Calculated properties

cubic InBSF$_{4}$ in #216 by r²SCAN -> energy of formation -2.0 eV/atom
anatase-type ZrO2 in I41/amd by LDA -> volume 14 Å³/atom; vs observed: ZrO2 (P21/c): volume = 11.73 Å³/atom (298 K, diffraction)
trigonal LuInGa$_{2}$O$_{6}$ in #164 by PBE0 (remark: doubtful) -> calculated smallest direct gap 2.284 eV
La2CdO4 in I4/mmm, at 4 GPa by PBEsol -> lattice constant a 4.191 Å, lattice constant c 11.84 Å, density 7.257 g/cm³, mean distance to the nearest neighbour 2.273 Å, mean distance from the La site to its 4 nearest neighbours 2.405 Å
orthorhombic NaBa$_{2}$Fe$_{3}$O$_{6}$ in #69 by r²SCAN -> largest spin moment on one atom 3.540 μB
YAuTi2O6 in Pmn21 by HSE06 -> calculated band gap 2.6 eV
cubic YNiBi in #216, lattice parameters set to YPtBi values by PBEsol -> mean distance to the nearest neighbour 2.877 Å, mean distance from the Ni site to its 8 nearest neighbours 2.877 Å
cubic Cs$_{2}$LiAlH$_{6}$ in #225 by PBEsol -> lowest optical phonon at the zone centre (negative if imaginary) 88.47 cm⁻¹
tetragonal SrCaRu$_{2}$O$_{6}$ in #123 by SevenNet-l3i5 (machine-learned potential) -> volume 12 Å³/atom
hexagonal ThNiPb in #189 by PBEsol -> density of states within about 0.2 eV of the Fermi level 0.820 states/eV per atom
rhombohedral MgCoO$_{3}$ in #148 by SevenNet-0 (machine-learned potential) -> bulk modulus 120 GPa
triclinic Li$_{2}$Ga$_{2}$SiGe$_{3}$O$_{12}$ in #1 by RPBE (remark: doubtful) -> hole mass (harmonic mean over directions) 4.158 m_e
trigonal HfZr$_{3}$CN$_{3}$ in #156 by SCAN -> calculated band gap 0.0 eV
monoclinic CsLuC$_{2}$O$_{6}$ in #15, uniaxial strain ε = -2% along [100] by r²SCAN -> volume 15 Å³/atom
monoclinic In$_{2}$GaAl$_{2}$P$_{5}$ in #8 by GFN1-xTB (tight binding) -> bulk modulus 71 GPa
Ru5Ir in R32 by vdW-DF-C09 -> energy of formation 0.0 eV/atom